With PW91, we obtain for OsMnMoZr [I-4m2] a net spin moment of 0.0 Bohr magnetons per atom.

With r2SCAN, we obtain for Ti3NbO8 [P2/m] (+1% biaxial strain in the (010) plane) a strain energy Es of 2.235 meV/atom and an avg. in-plane stress (+ = tension) of 3.818 GPa.

With SevenNet-0 (machine-learned potential), we obtain for Ga3InN4 [Pm] an average volume per atom of 13 Å³ per atom.

Calculations on V2MoNbO8 [Pmmm] (+1.6% biaxial strain in the (001) plane) with PBE yield an a of 2.970 angstrom, a lattice parameter b of 6.776 angstrom, a c lattice constant of 6.709 angstrom, a crystallographic density Dx of 5.150 g/cc, a mean nearest-neighbour distance of 1.993 angstrom and a shortest bond length from Nb to its first coordination sphere of 1.976 angstrom.

With vdW-DF, we obtain for Nb3WPt4Si4 [Pm] (remark: doubtful: it includes the strain energy of another functional's geometry) a ΔEf of -0.5 eV/atom.

With PET-OMat-S (machine-learned potential), we obtain for cadmium(II) chloride [P4_2/mnm] an energy relative to the Pnnm phase of 0.99 meV/atom.

Calculations on W2S3Se [P-6m2] (P-6m2 order with 20% unlike pairs) with r2SCAN (remark: doubtful: it includes the strain energy of another functional's geometry) yield an E − E(P3m1 ordering) of 0.712 meV/atom.

With r2SCAN, we obtain for MoWSe4 [P-6m2] (+1.5% biaxial strain in the (0001) plane) a hole eff. mass (directional harmonic avg.) of 0.755 m_e.

With r2SCAN, we obtain for LuYO3 [P3m1] an average volume per atom of 13 Å³ per atom.

Calculations on SnGe3 [R3m] (+1% biaxial strain in the (11-20) plane) with PBE+D3(BJ) yield a density of states N(E) averaged over approximately EF ± 0.2 eV of 0.072 states/eV per atom, a strain energy Es of 1.825 meV/atom and an avg. in-plane stress (+ = tension) of 1.099 GPa.

With r2SCAN, we obtain for barium zinc oxysulfide [Cmcm] an average volume per atom of 20 Å³ per atom. In experiments on it, the volume is 19.47 Å³/atom (240 K, diffraction).

With PBE, we obtain for Al2NiRu [Cmmm] a density of states N(E) averaged over approximately EF ± 0.2 eV of 0.242 states/eV per atom.

With PW91, we obtain for MAX-phase AlTi2N (-0.8% biaxial strain in the (0001) plane) a density of states N(E) averaged over approximately EF ± 0.2 eV of 0.474 states/eV per atom.

With PBE, we obtain for KScHf2O6 [P4/mmm] a ΔEf of -2.9 eV/atom.

Calculations on SRO [Imma] (-1.5% biaxial strain in the (001) plane) with PBEsol yield a maximum first-shell bond length around strontium of 2.536 angstrom and a (001) out-of-plane strain of 1.329 %.

Calculations on O1-NiO2 [P-3m1] (+1.5% biaxial strain in the (0001) plane) with LDA yield an average volume per atom of 9 Å³ per atom.

With PBE0@PBE, we obtain for Zn2MgO3 [Cmc2_1] a calculated smallest valence-to-conduction band gap at the same k-point of 4.036 eV. In the lab, Zn2MgO3 (alloy, P63mc) shows a band gap of 3.99 eV (film, optical transmission).

Calculations on PbBrI [P3m1] (-0.8% biaxial strain in the (0001) plane) with rev-vdW-DF2 yield a calculated smallest valence-to-conduction band gap at the same k-point of 2.298 eV.

Calculations on Al2GaAs3 [P3m1] with PBEsol (remark: doubtful) yield a relative permittivity εr (electronic contribution, averaged over directions) of 11.04 and a direction-averaged n(0) of 3.322.

With LDA, we obtain for ZnCdSe2 [R3m] (+1% biaxial strain in the (0001) plane) a strain energy Es of 1.421 meV/atom and an avg. in-plane stress (+ = tension) of 1.046 GPa.

Calculations on PbBa [Cmcm] with PET-OMat-S (machine-learned potential) yield an average volume per atom of 43 Å³ per atom.

With PBEsol, we obtain for Ti3Sb [Pm-3n] a density of states N(E) averaged over approximately EF ± 0.2 eV of 1.702 states/eV per atom.

Calculations on L21 InAu2Lu (-3% biaxial strain in the (001) plane) with PBE yield an average volume per atom of 21 Å³ per atom. In the lab, unstrained InAu2Lu (Fm-3m) shows a volume of 19.84 Å³/atom (diffraction).

With PBE, we obtain for Ti2Pb4Sb2O13 [Imm2] (-1.5% biaxial strain in the (100) plane) a strain energy Es of 5.268 meV/atom and an avg. in-plane stress (+ = tension) of -3.837 GPa.